Formula, Space group, Theory, Result, measured
W6Co6C, Fd-3m, r2SCAN, average linear thermal expansivity at T = 300 K 7.4 ppm/°C; average linear CTE (300–1000 K) 7.9 ppm/°C; full-QHA average linear expansion coefficient α at 300 K 7.7 ppm/°C; Gruneisen constant at 300 K 2.08; (∂P/∂T)_V at 300 K 6.4 MPa/K; ZPE-induced relative change in equilibrium volume 0.35 % of volume, -
ZnSeO3, Pbca, r2SCAN, average linear thermal expansivity at T = 300 K 12.4 ppm/°C; full-QHA average linear expansion coefficient α at 300 K 13.7 ppm/°C; Gruneisen constant at 300 K 0.70; (∂P/∂T)_V at 300 K 1.6 MPa/K; ZPE-induced relative change in equilibrium volume 0.74 % of volume; volume V at T = 300 K 13.71 Å^3/atom, volume = 13.40 Å³/atom (diffraction)
ordered WSe1.5S0.5, P-6m2, r²SCAN+rVV10, average linear thermal expansivity at T = 300 K 7.4 ppm/°C; average linear CTE (300–1000 K) 7.8 ppm/°C; full-QHA average linear expansion coefficient α at 300 K 7.8 ppm/°C; Gruneisen constant at 300 K 0.46; (∂P/∂T)_V at 300 K 0.86 MPa/K; ZPE-induced relative change in equilibrium volume 0.28 % of volume, -
Nb5B6, Cmmm, r2SCAN, average linear thermal expansivity at T = 300 K 5.2 ppm/°C; average linear CTE (300–1000 K) 6.6 ppm/°C; full-QHA average linear expansion coefficient α at 300 K 5.4 ppm/°C; Gruneisen constant at 300 K 1.56; (∂P/∂T)_V at 300 K 4.3 MPa/K; ZPE-induced relative change in equilibrium volume 0.63 % of volume, -
Rh2CoSn, I4/mmm, r2SCAN, average linear thermal expansivity at T = 300 K 19.3 ppm/°C; Gruneisen constant at 300 K 2.04; (∂P/∂T)_V at 300 K 5.5 MPa/K; ZPE-induced relative change in equilibrium volume 0.46 % of volume; volume V at T = 300 K 14.94 Å^3/atom; mass density at 300 K 10.65 g/cm3, -
Hf2Ge, I4/mcm, r2SCAN, average linear thermal expansivity at T = 300 K 7.6 ppm/°C; average linear CTE (300–1000 K) 7.9 ppm/°C; full-QHA average linear expansion coefficient α at 300 K 7.9 ppm/°C; Gruneisen constant at 300 K 1.53; (∂P/∂T)_V at 300 K 3.2 MPa/K; ZPE-induced relative change in equilibrium volume 0.26 % of volume, -
Ti3SiC2 MAX phase, -, r2SCAN, average linear thermal expansivity at T = 300 K 7.1 ppm/°C; average linear CTE (300–1000 K) 8.5 ppm/°C; full-QHA average linear expansion coefficient α at 300 K 7.3 ppm/°C; Gruneisen constant at 300 K 1.55; (∂P/∂T)_V at 300 K 4.0 MPa/K; ZPE-induced relative change in equilibrium volume 0.69 % of volume, linear thermal expansion coefficient = 9.2 10⁻⁶/K
SrBi2O6, P-31m, r2SCAN, average linear thermal expansivity at T = 300 K 7.1 ppm/°C; average linear CTE (300–1000 K) 8.2 ppm/°C; full-QHA average linear expansion coefficient α at 300 K 7.4 ppm/°C; Gruneisen constant at 300 K 0.74; (∂P/∂T)_V at 300 K 1.5 MPa/K; ZPE-induced relative change in equilibrium volume 0.59 % of volume, -
Rh2Al5, P6_3/mmc, r2SCAN, average linear thermal expansivity at T = 300 K 8.6 ppm/°C; average linear CTE (300–1000 K) 9.3 ppm/°C; full-QHA average linear expansion coefficient α at 300 K 8.9 ppm/°C; Gruneisen constant at 300 K 1.47; (∂P/∂T)_V at 300 K 3.6 MPa/K; ZPE-induced relative change in equilibrium volume 0.50 % of volume, -
ordered MgSe0.5S0.5, P3m1, r2SCAN, average linear thermal expansivity at T = 300 K 5.7 ppm/°C; average linear CTE (300–1000 K) 6.6 ppm/°C; full-QHA average linear expansion coefficient α at 300 K 5.8 ppm/°C; Gruneisen constant at 300 K 0.60; (∂P/∂T)_V at 300 K 0.90 MPa/K; ZPE-induced relative change in equilibrium volume 0.56 % of volume, -
face-centered cubic Au, -, r2SCAN, average linear thermal expansivity at T = 300 K 18.8 ppm/°C; full-QHA average linear expansion coefficient α at 300 K 23.0 ppm/°C; Gruneisen constant at 300 K 3.64; (∂P/∂T)_V at 300 K 8.5 MPa/K; ZPE-induced relative change in equilibrium volume 0.32 % of volume; volume V at T = 300 K 17.84 Å^3/atom, "linear thermal expansion coefficient = 14.2 10⁻⁶/K (fcc, 293 K), Grüneisen parameter = 3.03 (fcc), volume = 16.88 Å³/atom (293 K, diffraction)"
cubic Sc2O3, -, r2SCAN, average linear thermal expansivity at T = 300 K 7.0 ppm/°C; average linear CTE (300–1000 K) 8.5 ppm/°C; full-QHA average linear expansion coefficient α at 300 K 7.2 ppm/°C; Gruneisen constant at 300 K 1.42; (∂P/∂T)_V at 300 K 3.7 MPa/K; ZPE-induced relative change in equilibrium volume 0.76 % of volume, "linear thermal expansion coefficient = 9.4 10⁻⁶/K (cubic, 298 to 1673 K)"
double perovskite Ba2CaTeO6, -, r2SCAN, average linear thermal expansivity at T = 300 K 10.6 ppm/°C; average linear CTE (300–1000 K) 11.8 ppm/°C; full-QHA average linear expansion coefficient α at 300 K 11.3 ppm/°C; Gruneisen constant at 300 K 1.63; (∂P/∂T)_V at 300 K 3.6 MPa/K; ZPE-induced relative change in equilibrium volume 0.68 % of volume, -
Sc6Pd7Al16, Fm-3m, r2SCAN, average linear thermal expansivity at T = 300 K 11.6 ppm/°C; average linear CTE (300–1000 K) 12.5 ppm/°C; full-QHA average linear expansion coefficient α at 300 K 12.3 ppm/°C; electronic contribution to the thermal expansion coefficient 0.1 ppm/°C; Gruneisen constant at 300 K 1.82; (∂P/∂T)_V at 300 K 4.2 MPa/K, -
2H-NbSe2, -, r²SCAN+rVV10, average linear thermal expansivity at T = 300 K 8.8 ppm/°C; average linear CTE (300–1000 K) 8.9 ppm/°C; full-QHA average linear expansion coefficient α at 300 K 9.4 ppm/°C; electronic contribution to the thermal expansion coefficient -0.3 ppm/°C; Gruneisen constant at 300 K 0.53; (∂P/∂T)_V at 300 K 0.92 MPa/K, -
α-Zn3(BO3)(PO4), -, r2SCAN, average linear thermal expansivity at T = 300 K 6.2 ppm/°C; average linear CTE (300–1000 K) 7.5 ppm/°C; full-QHA average linear expansion coefficient α at 300 K 6.4 ppm/°C; Gruneisen constant at 300 K 0.74; (∂P/∂T)_V at 300 K 1.9 MPa/K; ZPE-induced relative change in equilibrium volume 0.73 % of volume, -
HfZrO4, P-4m2, r2SCAN, average linear thermal expansivity at T = 300 K 10.8 ppm/°C; average linear CTE (300–1000 K) 12.0 ppm/°C; full-QHA average linear expansion coefficient α at 300 K 11.8 ppm/°C; Gruneisen constant at 300 K 2.11; (∂P/∂T)_V at 300 K 5.9 MPa/K; ZPE-induced relative change in equilibrium volume 0.69 % of volume, -
β-FeSe, P4/nmm, r²SCAN+rVV10, average linear thermal expansivity at T = 300 K 14.5 ppm/°C; full-QHA average linear expansion coefficient α at 300 K 16.1 ppm/°C; Gruneisen constant at 300 K 0.56; (∂P/∂T)_V at 300 K 1.0 MPa/K; ZPE-induced relative change in equilibrium volume 0.46 % of volume; volume V at T = 300 K 21.31 Å^3/atom, "volume = 19.65 Å³/atom (293 K, diffraction)"
Ga8SbAs7, F-43m, r2SCAN, average linear thermal expansivity at T = 300 K 6.7 ppm/°C; average linear CTE (300–1000 K) 7.2 ppm/°C; full-QHA average linear expansion coefficient α at 300 K 6.9 ppm/°C; Gruneisen constant at 300 K 0.84; (∂P/∂T)_V at 300 K 1.4 MPa/K; ZPE-induced relative change in equilibrium volume 0.37 % of volume, -
CaFe2O4-type BaGd2O4, -, r2SCAN, average linear thermal expansivity at T = 300 K 10.1 ppm/°C; average linear CTE (300–1000 K) 11.0 ppm/°C; full-QHA average linear expansion coefficient α at 300 K 10.6 ppm/°C; Gruneisen constant at 300 K 1.55; (∂P/∂T)_V at 300 K 3.4 MPa/K; ZPE-induced relative change in equilibrium volume 0.56 % of volume, -
CaCo2Si2, I4/mmm, r2SCAN, average linear thermal expansivity at T = 300 K 9.9 ppm/°C; average linear CTE (300–1000 K) 10.9 ppm/°C; full-QHA average linear expansion coefficient α at 300 K 10.5 ppm/°C; electronic contribution to the thermal expansion coefficient 0.1 ppm/°C; Gruneisen constant at 300 K 1.38; (∂P/∂T)_V at 300 K 3.4 MPa/K, -
half-Heusler TiFeSb, -, r2SCAN, average linear thermal expansivity at T = 300 K 10.0 ppm/°C; average linear CTE (300–1000 K) 10.6 ppm/°C; full-QHA average linear expansion coefficient α at 300 K 10.5 ppm/°C; Gruneisen constant at 300 K 1.37; (∂P/∂T)_V at 300 K 3.0 MPa/K; ZPE-induced relative change in equilibrium volume 0.45 % of volume, -
ordered Sn0.25Ge0.75O2, Immm, r2SCAN, average linear thermal expansivity at T = 300 K 5.8 ppm/°C; average linear CTE (300–1000 K) 7.4 ppm/°C; full-QHA average linear expansion coefficient α at 300 K 6.0 ppm/°C; Gruneisen constant at 300 K 1.32; (∂P/∂T)_V at 300 K 3.8 MPa/K; ZPE-induced relative change in equilibrium volume 0.76 % of volume, -
TiCuSn, P6_3mc, r2SCAN, average linear thermal expansivity at T = 300 K 8.1 ppm/°C; average linear CTE (300–1000 K) 8.8 ppm/°C; full-QHA average linear expansion coefficient α at 300 K 8.5 ppm/°C; electronic contribution to the thermal expansion coefficient 0.1 ppm/°C; Gruneisen constant at 300 K 0.90; (∂P/∂T)_V at 300 K 2.1 MPa/K, -